Computed values

We ran r2SCAN on Ba$_2$OsN$_4$ (space group P2$_1$/m) and found that its volume per atom is 19.9 A^3/atom. When NaLi2LaAs2 (space group P-3m1) is calculated with r2SCAN, the volume per atom is 20.6 A^3/atom. We ran HSE06 on Mg2GeO4 (space group Pnma) and found that its volume per atom is 10.9 A^3/atom. When Mg2GeO4 (Fd-3m) is measured, the volume is 10.01 Å³/atom (diffraction). When MgBeAs4 (space group F222) is calculated with HSE06, the volume per atom is 20.6 A^3/atom. When Nb$_3$TeCl$_7$ (space group P$\bar{3}$m1) is calculated with r²SCAN+rVV10, the volume per atom is 23.6 A^3/atom. We ran r²SCAN+rVV10 on Cd$_4$ZnTe$_5$ (space group I$\bar{4}$) and found that its volume per atom is 33.2 A^3/atom. We ran r2SCAN on CsNbS$_2$ (space group P6$_3$/mmc) and found that its volume per atom is 22.6 A^3/atom. We ran r2SCAN on K$_2$Au (space group I4/mcm) and found that its volume per atom is 40.5 A^3/atom. When LiPdCu$_4$ (space group Cmmm) is calculated with r2SCAN, the volume per atom is 12.1 A^3/atom. We ran r²SCAN+rVV10 on PbY$_2$I$_2$ (space group P$\bar{3}$m1) and found that its volume per atom is 35.6 A^3/atom. When RhPdGa (space group Pnma) is calculated with r2SCAN, the volume per atom is 14.1 A^3/atom. When LaCd$_2$ (space group Imma) is calculated with r2SCAN, the volume per atom is 27.4 A^3/atom. We ran r²SCAN+rVV10 on BaI2 (space group P-3m1) (no spin) and found that its volume per atom is 51.2 A^3/atom. In experiments on BaI2 (Pnma), the volume is 42.18 Å³/atom (diffraction). When BiF6KRb2 (space group Fm-3m, No. 225) is calculated with HSE06, the volume per atom is 21.9 A^3/atom. When it is measured, the volume is 20.56 Å³/atom (diffraction). When Na3BP2 (space group P21/c) is calculated with r2SCAN, the volume per atom is 22.7 A^3/atom. Experimentally, Na3BP2 (P21/c) has a volume of 23.12 Å³/atom (diffraction). We ran r2SCAN on PdPtP4 (space group P21/c) and found that its volume per atom is 15.7 A^3/atom. When ScTi$_2$N$_3$ (space group I4/mmm) is calculated with r2SCAN, the volume per atom is 10.1 A^3/atom. We ran r2SCAN on InAlTe$_3$ (space group P6$_1$) and found that its volume per atom is 34.7 A^3/atom. When NaNbTeS (space group P6$_3$mc) is calculated with r2SCAN, the volume per atom is 21.4 A^3/atom. When Rh3InSnSb (space group P-6) is calculated with r2SCAN, the volume per atom is 19.6 A^3/atom. When Mg$_2$Pt$_3$ZnSn$_3$ (space group I$\bar{4}$m2) is calculated with r²SCAN+rVV10, the volume per atom is 20.1 A^3/atom. We ran r²SCAN+rVV10 on BaSbO$_3$ (space group R$\bar{3}$) and found that its volume per atom is 15.1 A^3/atom. When Sb$_3$AsO$_2$S$_4$ (space group P1) is calculated with r²SCAN+D4, the volume per atom is 21.1 A^3/atom. We ran r2SCAN on Lu$_2$In$_4$O$_9$ (space group P$\bar{3}$c1) and found that its volume per atom is 13.0 A^3/atom. When LuYTe$_6$ (space group Amm2) is calculated with r²SCAN+rVV10, the volume per atom is 29.5 A^3/atom. When NaRaBaO (space group Cmm2) is calculated with r²SCAN+rVV10, the volume per atom is 46.1 A^3/atom. When Tm3ScNi8Sn4 (space group P-6m2) is calculated with r2SCAN, the volume per atom is 16.6 A^3/atom. We ran r2SCAN on PaNiSn (space group Pnma) and found that its volume per atom is 20.5 A^3/atom. We ran r²SCAN+rVV10 on Na$_3$Al(PO$_4$)$_2$ (space group P$\bar{4}$c2) and found that its volume per atom is 13.8 A^3/atom. We ran r2SCAN on Mg2Si (space group P-62m) and found that its volume per atom is 19.5 A^3/atom. Measurements on Mg2Si (Fm-3m) find a volume of 21.34 Å³/atom (diffraction). We ran r²SCAN+rVV10 on K$_2$HCl (space group P4/mmm) and found that its volume per atom is 27.9 A^3/atom. When Pb$_2$GeCl$_6$ (space group P2$_1$/c) is calculated with r²SCAN+rVV10, the volume per atom is 25.8 A^3/atom.